With SevenNet-0 (machine-learned potential), we obtain for the (010) surface of orthorhombic dinickel silicide (Ni2Si) [Pnma, no. 62] (d_slab = 3.7 Å) a specific surface energy of 1.6 J/m².

With PBE+D3(BJ), we obtain for rhombohedral CuZnAsBr [R3m, no. 160] (remark: without LO-TO splitting) a top zone-centre optical mode of 263 cm^-1.

Calculations on a neutral P-on-Cd antisite (3-fold site) in KCd4P3 [R-3m] (under -3% of biaxial strain in the (0001) plane, 32-atom cell, from the pure elements) with r²SCAN+D3(BJ) (remark: doubtful: it includes the strain energy of another functional's geometry) yield a defect formation enthalpy ΔHf of 1.7 eV.

Calculations on Bi2Sb2Se3Te3 [P1] with LDA yield a calculated largest energy gap near the Fermi level of 0.239 eV and a calculated energy gap between occupied and unoccupied states of 0.239 eV.

With PBEsol, we obtain for cubic YCu2Er(110) [Fm-3m, no. 225] (d_slab = 4.8 Å) an E_vac − EF of 3.0 eV.

With LDA, we obtain for a Vac_O^0 center (next to 2 Ti and 1 V) in orthorhombic HfTi2VO8 [Cmmm, no. 65] (calculated in a cell of 24 atoms) a net spin magnetic moment per cell of 3.896 μ_B.

Calculations on Al2InGa9N12 [Cm] with PBEsol yield an average electron effective mass of 0.18 m_e.

Calculations on an Al_P^0 center (site 3 of 8) in rhombohedral ordered In0.25Ga0.5Al0.25P [R3m, no. 160] (calculated in a cell of 48 atoms) with PBEsol yield a mean outward NN displacement Δr around the defect of 0.071 angstrom and a maximum host-atom displacement of 0.267 angstrom.

Experimentally, undoped PbSe0.5Te0.5 (alloy, Fm-3m) has a band gap of 0.3 eV (300 K, optical gap). With HSEsol, we obtain for a Te_i^0 center in rhombohedral ordered PbSe0.5Te0.5 [R-3m, no. 166] (calculated in a cell of 28 atoms) a calculated largest energy gap near the Fermi level of 0.785 eV and a calculated energy gap between occupied and unoccupied states of 0.785 eV.

With PBE, we obtain for monoclinic HfTa2Mo2C5 [C2/m, no. 12] an a of 10.55 angstrom, a b-axis length of 3.142 angstrom, a c-axis lattice parameter of 7.737 angstrom, a ρ of 11.80 g cm⁻³, an average nearest-neighbor distance of 2.178 angstrom and a conventional-cell β of 119.6 degrees.

Calculations on rhombohedral aluminium sulphide (Al2S3) [R-3c, no. 167] with PET-OMat-S (machine-learned potential) yield a V/N of 18 Å³/atom.

With SevenNet-l3i5 (machine-learned potential), we obtain for rhombohedral Ta3Nb3HgSn [R3, no. 146] a V/N of 19 Å³/atom.